DFT results

Rb2CN2 [#12]
functional: r2SCAN
elastic shear modulus: 10 GPa
modulus of elasticity: 26 GPa

Rh2O3(II)-type Ga2O3
functional: r2SCAN
elastic shear modulus: 108 GPa
modulus of elasticity: 281 GPa
experiment: Ga2O3 (C2/m): Young's modulus = 209.3 GPa (single crystal, resonant ultrasound spectroscopy); Ga2O3 (β, C2/m): shear modulus = 88 GPa (Voigt average from measured single-crystal stiffnesses)

Lu2CSe [#194]
functional: r2SCAN
elastic shear modulus: 85 GPa
modulus of elasticity: 203 GPa

Ca12V7WO32 [#1]
functional: r2SCAN
elastic shear modulus: 35 GPa
modulus of elasticity: 92 GPa

ZrCo2Si2 [#139]
functional: r2SCAN
elastic shear modulus: 125 GPa
modulus of elasticity: 311 GPa

ScZr3O [#221]
functional: r2SCAN
elastic shear modulus: 63 GPa
modulus of elasticity: 160 GPa

CuHg2GaSe4 [#82]
functional: r²SCAN+rVV10
elastic shear modulus: 20 GPa
modulus of elasticity: 54 GPa

La3Te2S [P-3m1]
functional: r²SCAN+rVV10
elastic shear modulus: 31 GPa
modulus of elasticity: 80 GPa

ZrNbSb [#139]
functional: r2SCAN
elastic shear modulus: 43 GPa
modulus of elasticity: 116 GPa

CuSbS [#62]
functional: r2SCAN
elastic shear modulus: 27 GPa
modulus of elasticity: 70 GPa

PdAuSn2 [#164]
functional: r2SCAN
elastic shear modulus: 29 GPa
modulus of elasticity: 80 GPa

Sc4Al2O [I4/mmm]
functional: r²SCAN+rVV10
elastic shear modulus: 37 GPa
modulus of elasticity: 98 GPa

LaAl2Ge2 [#164]
functional: r²SCAN+rVV10
elastic shear modulus: 39 GPa
modulus of elasticity: 101 GPa

Hf4Se [#122]
functional: r2SCAN
elastic shear modulus: 54 GPa
modulus of elasticity: 141 GPa

Ba8Mn8O23 [#38]
functional: r²SCAN+U
elastic shear modulus: 46 GPa
modulus of elasticity: 119 GPa

K3Ag4Te4 [I-43m]
functional: r²SCAN+rVV10
elastic shear modulus: 9 GPa
modulus of elasticity: 25 GPa

orthorhombic perovskite CaZrS3
functional: r²SCAN+rVV10
elastic shear modulus: 42 GPa
modulus of elasticity: 106 GPa

Ti35Sn [#187]
functional: r2SCAN
elastic shear modulus: 49 GPa
modulus of elasticity: 128 GPa

Ca4Cu3Zn2P5 [#194]
functional: r²SCAN+rVV10
elastic shear modulus: 56 GPa
modulus of elasticity: 137 GPa

Ti3Ge2 [#127]
functional: PBEsol
elastic shear modulus: 97 GPa
modulus of elasticity: 237 GPa

CsSnSbTe3 [#156]
functional: r²SCAN+rVV10
elastic shear modulus: 19 GPa
modulus of elasticity: 48 GPa

Pt5Be3 [P4/mmm]
functional: r2SCAN
elastic shear modulus: 88 GPa
modulus of elasticity: 236 GPa

Au2SnTeS2 [#44]
functional: r²SCAN+rVV10
elastic shear modulus: 13 GPa
modulus of elasticity: 36 GPa

LaInO3 [Pm-3m]
functional: r2SCAN
elastic shear modulus: 75 GPa
modulus of elasticity: 196 GPa